Computed values

Within HSE06, ZnLa3O6 (Cmc21, no. 36) is found to have a density of states within about 0.4 eV of the Fermi level of 0.675 states/eV per atom.
Within DD-RSH-CAM, In2CdO4 (I41/amd, no. 141) is found to have a calculated widest gap near the Fermi level of 3.657 eV and a calculated gap between filled and empty levels of 3.657 eV.
Ag substituting for Pb (site 4 of 4) in ordered Pb2SnSe0.5Te2.5 (P3m1, no. 156) (site fraction 1/12) was studied in HSE06, where its calculated widest gap near the Fermi level equals 0.851 eV and its calculated gap between filled and empty levels equals 0.000 eV.
CuSiO3 (Pmma, no. 51) was studied in HSE06 (remark: not the ground state; doubtful), where its calculated widest gap near the Fermi level equals 3.732 eV. Experimentally, CuSiO3 (dehydrated dioptase, R-3) has a band gap of 3.52 eV (powder, 300 K, UV-VIS reflectance).
A 2D sheet of Pb5S2I6 (C2/m, no. 12) (1 monolayer) was studied in r²SCAN+rVV10, where its cleavage energy equals 0.30 J/m2.
Within r2SCAN, Rh4MgSr (F-43m, no. 216) is found to have a density of states within about 0.4 eV of the Fermi level of 1.002 states/eV per atom.
The (0001) surface of Ni2ZnAl2 (P-3m1) (14.6 Å film) was studied in PBEsol, where its work function equals 4.34 eV.
Within r2SCAN, Cu2SiS3 (Cmc21, no. 36) is found to have a calculated smallest direct gap of 1.766 eV. Experimentally, Cu2SiS3 (Cc) has a band gap of 2.56 eV (powder).
Within r2SCAN, the Ni3Ti-type Pd3Zr (0001) surface (20.7 Å thick layer) is found to have a work function of 4.58 eV.
Within r2SCAN, a neutral Se antisite on the Cu site in a sheet of Cu2Sb2Se5 (36-site supercell, all Δμ = 0 relative to the elemental phases) is found to have a formation energy of 0.95 eV.
A slab model of the (100) surface of Pt2MnZr (≈8-Å-thick layer) was studied in HSE06, where its work function equals 4.22 eV.
Within HISS+SOC, Te2O3F2 (P-1) is found to have a calculated band gap of 5.38 eV.